| compound | space group | case | functional | mean atomic volume [Å^3/atom] | experimental value |
|---|---|---|---|---|---|
| tetragonal Mg4SnO5 | I4 | - | r2SCAN meta-GGA | 11 | - |
| rock-salt ScSb | Fm-3m | - | PET-OMat-S (machine-learned potential) | 26 | volume 25.05 Å³/atom (diffraction) |
| monoclinic Ni2Cu3Ag3Al2 | Pm | - | MACE-MPA-0 (machine-learned potential) | 14 | - |
| PdNi2Si6 | I4/mmm | - | r2SCAN meta-GGA | 14 | - |
| trigonal Ni7PtSn8 | P-3m1 | -0.75% uniaxial strain parallel to [1-100] | r2SCAN meta-GGA | 17 | - |
| orthorhombic Mn2Pt3Au3 | Pmmm | - | HSE06 hybrid DFT | 16 | - |
| RbAuTeSe2 | C2/c | - | HSE12 | 35 | - |
| triclinic C5H13N3O3 | P-1 | (001)-plane biaxial strain: -2% | PET-OMat-S+D3(BJ) (machine-learned potential) | 9 | unstrained C5H13N3O3 (P-1): volume 9.02 Å³/atom (120 K, diffraction) |